DFT results

At the HSE06 level, Cu2HgSiSe2S2 [C2, #5] shows a computed direct band gap of 1.20 eV.
According to r²SCAN+rVV10, without spin-orbit coupling, averaged at 300 K, HfSe2S [P21/m, #11] has an avg. m_h* of 1.07 m₀.
At the r²SCAN's bands fitted to HSE06's (with spin-orbit coupling) level, copper tantalum telluride (Cu3TaTe4) [P-42m, #111] (temperature: 600, bands: hse06, carriers: holes, doping: 19) shows a HSE06+SOC band gap of the bands used of 0.96 eV.
According to r²SCAN+rVV10, intermetallic NaHg [Pm-3m, #221] has a lowest principal plasma energy of 7.44 eV, an intermediate-to-maximum principal plasma frequency ratio of 1, a planar-surface α_s of 14 % and a T_vis (daylight, 10 nm thick film) of 81 %.
According to HSE06, on the structure from r²SCAN, AlN [P4332] has an optical dielectric constant ε_∞ calculated with HSE06 of 3.38. As measured, AlN (P63mc) has an electronic permittivity of 4.6.
At the HSE06 level, barium calcium mercury antimonide (BaCaHgSb2) [Cmc21, #36] shows a computed direct band gap of 0.34 eV.
At the optB88-vdW level, hafnium tungsten telluride (Hf2WTe2) [I4/mmm, #139] shows a cell volume per atom of 24 A^3/atom.
According to r²SCAN, In3Al2BiSb4 [R3m] has an ε_elec from r2SCAN of 13.06.
According to HSE06, BiCd2BF4 [C2, #5] has a computed direct band gap of 1.78 eV, a calculated density of 4.22 g cm⁻³ and an E_compound − E_competing phases of -3 meV per atom.
According to rev-vdW-DF2, SiP2S [Pmmn, #59] has a calculated density of 2.36 g cm⁻³ and an E_compound − E_competing phases of 82 meV per atom.
According to r²SCAN, LiCu3Ge2O6 [R-3c, #167] has a cell volume per atom of 10 A^3/atom.
At the r²SCAN level, Ca2La3GeAs2N (100) [Cmcm, #63] shows a surface energy γ of 0.9 J/m².
According to r²SCAN, ilmenite iron(II) titanate (10-17) has a work function φ of 4.4 eV.
According to r²SCAN, intermetallic BaCd2Zn4 [I4/mmm, #139] has a calculated density of 7.15 g cm⁻³, an E_compound − E_competing phases of 134 meV per atom, a cohesive energy per atom of 1.57 eV/atom and a density of states at the Fermi level of 0.25 per eV per atom.
According to r²SCAN, Na2BiSbSe4 (141) [P21/c, #14] has a surface energy γ of 0.3 J/m².
According to r²SCAN, niobium monoselenide (NbSe) [R-3m, #166] has a calculated density of 7.20 g cm⁻³, an E_compound − E_competing phases of 541 meV per atom and a cohesive energy per atom of 4.84 eV/atom.
According to r²SCAN, cobalt aluminum boride (Co4AlB4) [Immm, #71] has a computed band gap of 0.0 eV.
At the r²SCAN level, Be2Ga2SnO7 [Cmc21] shows a net magnetization of 0.0 Bohr magnetons per atom.
At the HSE06+D3 level, Bi2Se3 [P-3m1] shows a cell volume per atom of 28 A^3/atom. Experimentally, Bi2Se3 (R-3m) has a volume of 28.38 Å³/atom (diffraction).
At the PBEsol level, FGaT (Fe3GaTe2) [P63/mmc, #194] (remark: the magnetic order is undecided) shows a net magnetization of 1.0 Bohr magnetons per atom. Measurements on Fe3GaTe2 (P63/mmc) find a saturation moment per atom of 0.8039 μB (hexagonal layered, 2 K, SQUID magnetometry).
At the PBEsol level, magnesium niobium cobalt boride (MgNbCoB6) [Pmma, #51] shows a shear modulus μ of 169 GPa and an elastic modulus (E) of 409 GPa.
At the r²SCAN level, gallium antimonate (GaSbO4) [I41md, #109] shows a calculated density of 6.58 g cm⁻³ and a cohesive energy per atom of 4.59 eV/atom. In experiments on GaSbO4 (tetragonal, P42/mnm), the density is 6.54 g/cm³ (powder, experimental density).
At the r²SCAN level, TbTeF [R3m, #160] shows a calculated density of 6.93 g cm⁻³.
According to PBEsol, A15 Mo3Ir has a cell volume per atom of 15 A^3/atom.